Sr2ZrHfO6 (Amm2, no. 38), at 2 GPa by r2SCAN -> calculated smallest direct gap 4.323 eV
Tl4PbTe3 (I4/mcm, no. 140), +2.25% biaxial strain in the (001) plane, other dimensions held by r2SCAN -> calculated smallest direct gap 0.655 eV [experimental value: unstrained Tl4PbTe3 (tetragonal, I4/mcm): band gap 0.19 eV (single crystal, ellipsometry / UV-vis diffuse reflectance)]
MoSeTe (Pm, no. 6), +1.5% uniaxial strain along [001], other dimensions held by LDA -> calculated smallest direct gap 0.841 eV
CuInS2 (R3m, no. 160) by PBE (remark: doubtful: the gap is so narrow that the bands may be crossed or inverted) -> calculated smallest direct gap 0.234 eV [experimental value: CuInS2 (chalcopyrite, I-42d): band gap 1.55 eV (direct)]